Crystal, Space group, Case, measured, Theory, Result
Re3N, P-6m2, -, "a = 2.811, c = 7.154 Å", r²SCAN, lattice constant a 2.814 Å; lattice constant c 7.127 Å; density 19.46 g/cm³; mean distance to the nearest neighbour 2.289 Å
Hf8Rh2AgAu, "I4/mmm, No. 139", -1% equibiaxial strain in (110), -, r²SCAN, lattice constant a 4.573 Å; lattice constant c 22.17 Å; density 13.88 g/cm³; mean distance to the nearest neighbour 2.889 Å; shortest distance from Ag to its first shell of neighbours 2.967 Å; longest distance from Ag to its first shell of neighbours 3.265 Å
Ag2TiSeTe2, "Cmc2_1, No. 36", -, -, r²SCAN, lattice constant a 13.07 Å; lattice constant b 7.387 Å; lattice constant c 7.296 Å; density 5.636 g/cm³; mean distance to the nearest neighbour 2.580 Å; mean distance from Se to its 4 nearest neighbours 2.584 Å
BeZn3S2Se2, "Cmm2, No. 35", -0.5% equibiaxial strain in (001), -, r²SCAN, lattice constant a 7.578 Å; lattice constant b 7.621 Å; lattice constant c 5.427 Å; density 4.527 g/cm³; mean distance to the nearest neighbour 2.250 Å; shortest distance from Be to its first shell of neighbours 2.153 Å
In2S, "P-3m1, No. 164", -, In2S (phase not stated): density = 5.87 g/cm³, r²SCAN, lattice constant a 4.020 Å; lattice constant c 5.477 Å; density 5.668 g/cm³; mean distance to the nearest neighbour 2.844 Å; mean distance from In to its 3 nearest neighbours 2.844 Å
TiNbNi2Zn2, "P-3m1, No. 164", pressurized to 10 GPa, -, r²SCAN, lattice constant a 4.183 Å; lattice constant c 5.015 Å; density 8.499 g/cm³; mean distance to the nearest neighbour 2.446 Å; shortest distance from Zn to its first shell of neighbours 2.416 Å; longest distance from Zn to its first shell of neighbours 2.741 Å
Ga4Al4TeSe7, "P3m1, No. 156", -2% axial strain in the [11-20] direction, -, r²SCAN+D3(BJ), lattice constant a 3.785 Å; lattice constant c 32.81 Å; density 4.409 g/cm³; mean distance to the nearest neighbour 2.452 Å; shortest distance from Ga to its first shell of neighbours 2.418 Å; longest distance from Ga to its first shell of neighbours 2.584 Å
Ba3SrTa2O9, "P-3m1, No. 164", -, "a = 5.95, c = 7.47 Å (powder)", r²SCAN, lattice constant a 5.962 Å; lattice constant c 7.572 Å; density 7.164 g/cm³; mean distance to the nearest neighbour 2.182 Å; mean distance from Ta to its 6 nearest neighbours 2.013 Å
La3ZnIn2, "P4/mmm, No. 123", +2.25% equibiaxial strain in (001), -, r²SCAN, lattice constant a 3.920 Å; lattice constant c 11.71 Å; density 6.571 g/cm³; mean distance to the nearest neighbour 3.360 Å; shortest distance from Zn to its first shell of neighbours 3.275 Å; longest distance from Zn to its first shell of neighbours 3.275 Å
Ca2IrCuN2, "Pmmm, No. 47", -, -, r²SCAN, lattice constant a 3.693 Å; lattice constant b 3.706 Å; lattice constant c 6.983 Å; density 6.324 g/cm³; mean distance to the nearest neighbour 2.070 Å
SrRhGe3, "I4mm, No. 107", -, -, r²SCAN, lattice constant a 4.459 Å; lattice constant c 10.12 Å; density 6.737 g/cm³; mean distance to the nearest neighbour 2.613 Å; shortest distance from Ge to its first shell of neighbours 2.425 Å; longest distance from Ge to its first shell of neighbours 2.736 Å
Y2ScInN4, "P4mm, No. 99", -, -, r²SCAN, lattice constant a 3.378 Å; lattice constant c 9.437 Å; density 6.068 g/cm³; mean distance to the nearest neighbour 2.287 Å; shortest distance from Sc to its first shell of neighbours 2.222 Å; longest distance from Sc to its first shell of neighbours 2.389 Å
MgPb4S5, "Immm, No. 71", -, -, GGA-PBEsol, lattice constant a 4.034 Å; lattice constant b 5.826 Å; lattice constant c 20.58 Å; density 6.960 g/cm³; mean distance to the nearest neighbour 2.803 Å; mean distance from S to its 6 nearest neighbours 2.896 Å
In3Ga2P3Sb2, "R3m, No. 160", -, -, r²SCAN, lattice constant a 4.225 Å; lattice constant c 52.44 Å; density 5.041 g/cm³; mean distance to the nearest neighbour 2.531 Å; shortest distance from P to its first shell of neighbours 2.369 Å; longest distance from P to its first shell of neighbours 2.574 Å
ErFe2Si2, "I4/mmm, No. 139", +2% equibiaxial strain in (001), "unstrained ErFe2Si2 (ThCr2Si2 type, I4/mmm): a = 3.889, c = 9.899 Å", GGA-PBEsol, lattice constant a 3.966 Å; density 7.607 g/cm³; mean distance to the nearest neighbour 2.413 Å; shortest distance from Fe to its first shell of neighbours 2.253 Å; longest distance from Fe to its first shell of neighbours 2.253 Å
NiCu4, I4/m, -, -, r²SCAN, lattice constant a 5.603 Å; lattice constant c 3.563 Å; density 9.289 g/cm³; mean distance to the nearest neighbour 2.499 Å; mean distance from Ni to its 12 nearest neighbours 2.507 Å